## hexagonal Na₃P
PW91 results
lowest optical phonon frequency at Γ (imaginary shown as negative): -102.1 cm^-1

## 4H-SiC (P63mc), -3% uniaxial strain along [0001]
HSE06 results
calculated band gap: 2.97 eV
lab value: unstrained SiC (4H, P63mc): band gap = 3.2 eV (scanning tunnelling spectroscopy)

## Al₃GaO₈Zn₂ (Cm, no. 8), +1% uniaxial strain along [010]
MACE-MPA-0 (machine-learned potential) results
energy relative to the unstrained structure: 0.488 meV per atom
uniaxial stress (+ tensile, − compressive): 1.507 GPa

## Ge₄Sn₃Te₇ (C2/m, no. 12), +1.5% biaxial strain in the (010) plane
PBE results
average volume per atom: 30.2 Å3/atom

## MnTe (P6₃/mmc, no. 194), at 1 GPa
vdW-DF results
remark: doubtful
N(E) within ~0.2 eV of E_F: 0.229 states/eV per atom

## Na₂O₃Ta (C2/m, no. 12)
PBEsol results
enthalpy of formation: -2.21 eV atom⁻¹

## HfSSe (P3m1, no. 156), +3% shear strain between [1-100] and [11-20]
PET-MAD-S 1.6+D3(BJ) (machine-learned potential) results
energy relative to the unstrained structure: 3.443 meV per atom
shear stress component: 1.544 GPa

## BiLiO₂ (P6̄m2, no. 187)
r²SCAN+D3(BJ) results
reciprocal of the direction-averaged inverse hole effective mass: 0.248 m0

## HfO₄Sn (P2₁/c, no. 14)
PBEsol results
enthalpy of formation: -2.65 eV atom⁻¹

## AlIn₃O₆ (Cm, no. 8)
PBE results
average volume per atom: 12.7 Å3/atom

## As₂PbSn (R3m, no. 160)
rev-vdW-DF2 results
enthalpy of formation: 0.08 eV atom⁻¹

## Ni₃Pd (Pmmn, no. 59)
SevenNet-l3i5 (machine-learned potential) results
Hill shear modulus: 53.33 GPa
isotropic Young's modulus in the Voigt–Reuss–Hill (VRH) scheme: 146.4 GPa
ΔE (vs. Fm3̄m phase): -82.01 meV per atom
isotropic Poisson ratio (VRH): 0.373
polycrystalline longitudinal elastic wave velocity v_l: 5.206 km/s
polycrystalline shear wave velocity: 2.343 km/s

## InP, -2% biaxial strain in the (001) plane
PBE results
average volume per atom: 25.9 Å3/atom
lab value: unstrained InP (F-43m): volume = 25.03 Å³/atom (diffraction)

## 1T-HfSe₂
PET-MAD-S 1.6 (machine-learned potential) results
remark: doubtful: it includes the strain energy of another functional's geometry
enthalpy of formation: -1.53 eV atom⁻¹

## AsNb₂O₁₀Sb (Pm, no. 6), +3.6% biaxial strain in the (001) plane
PET-OMAD-S (machine-learned potential) results
average volume per atom: 13.9 Å3/atom

## Cd₂SeTe (P4̄m2, no. 115)
LDA results
Hill shear modulus: 15.54 GPa
isotropic Young's modulus in the Voigt–Reuss–Hill (VRH) scheme: 42.27 GPa
isotropic Poisson ratio (VRH): 0.360
polycrystalline longitudinal elastic wave velocity v_l: 3.474 km/s
polycrystalline shear wave velocity: 1.625 km/s